Ba2HfSSeTe2 (space group Immm) (+1.6% biaxial strain in the (010) plane) was studied in HSE06 hybrid DFT, where its volume equals 33 Å³ per atom.
CaGe4O9 (space group C2) (-1% biaxial strain in the (010) plane) was studied in r2SCAN meta-GGA, where its calculated smallest direct gap equals 3.975 eV.
Within OFR2, CGe5Si4 (space group Imm2) (remark: doubtful: it includes the strain energy of another functional's geometry) is found to have an energy of formation of 0.2 eV per atom.
When O3Sc2 (Ia-3) is measured, the band gap is 5.9 eV (single crystal). Within HSE06 hybrid DFT, O3Sc2 (space group Pbcn) is found to have a calculated band gap of 5.4 eV.
Cd2Pb2Se5Sn (space group R-3m) (R-3m order with 25% unlike pairs) was studied in DFT (PBEsol), where its energy of formation equals -0.5 eV per atom.
Al4NiPtRh2 (space group Amm2) (at 10 GPa) was studied in DFT (PBEsol), where its volume equals 13 Å³ per atom.
FeNi2Ta (space group Amm2) was studied in BEEF-vdW, where its net moment equals 0.2 μB per atom.
Measurements on Cu2Se2Tl (I4/mmm) find a formation enthalpy of -118.6 kJ/mol, or -0.2459 eV/atom (298 K, EMF of cells with a Cu+ solid electrolyte). Within DFT-LDA, Cu2Se2Tl (space group I4/mmm) (remark: doubtful: it includes the strain energy of another functional's geometry) is found to have an energy of formation of -0.2 eV per atom.
Within rev-vdW-DF2, HfS8TiWZr (space group P2/m) is found to have a volume of 20 Å³ per atom.
BNZr2 (space group Cmcm) was studied in RPA@r2SCAN, where its energy of formation equals -1.3 eV per atom.
Within r2SCAN meta-GGA, R-Nb2O5 is found to have a hole mass (harmonic mean over directions) of 1.917 m_e.
Within HSE06 hybrid DFT, AgBC4N4 (space group P-43m) (+0.8% uniaxial strain along [001]) is found to have a calculated band gap of 6.1 eV.
Within DFT-LDA, a sheet of MoReS4 is found to have a work function of 4.7 eV.
Si (space group Ia-3) (+3.6% uniaxial strain along [001]) was studied in r2SCAN+rVV10, where its energy relative to the unstrained cell equals 13.16 meV/atom and its uniaxial stress, positive in tension equals 6.473 GPa.
Within HSE06 hybrid DFT, cubic spinel Ge3N4 (-2.4% biaxial strain in the (110) plane) is found to have a volume of 9 Å³ per atom.
Within LAK, Pt6SnTa (space group P4/mmm) (-4.5% biaxial strain in the (001) plane, other dimensions held) is found to have a density of states within about 0.2 eV of the Fermi level of 0.495 states/eV per atom.